Ag3PO4 (P-43n, #218), uniaxial strain ε = -0.8% along [001]; WC (remark: doubtful: the gap is so narrow that the bands may be crossed or inverted); computed minimum direct band gap: 0.224 eV
PtSTe (F-43m); SevenNet-0 (machine-learned potential); volume per atom: 24.5 Å³ per atom
Sn3SeTe2 (P-3m1); SCAN; volume per atom: 30.2 Å³ per atom
C12H4F4Cl2Se2 (P-1, #2); rVV10 (remark: doubtful: the cell isn't fully relaxed; without LO-TO splitting); ω_max(Γ): 3102 cm^-1
NiPdZn10 (Imm2, #44); PET-OMat-S (machine-learned potential); volume per atom: 14.1 Å³ per atom
UCdO4 (Cmmm, #65), uniaxial strain ε = +2.4% along [001]; PET-MAD-S 1.6 (machine-learned potential); volume per atom: 14.3 Å³ per atom [experimental value: unstrained UCdO4 (Cmmm): volume = 14.09 Å³/atom (diffraction)]
FeIr4Mg3 (P4/mmm, #123); r2SCAN+rVV10; volume per atom: 14.2 Å³ per atom
brannerite-type ZnV2O6; PBEsol; hole eff. mass (directional harmonic avg.): 1.208 mₑ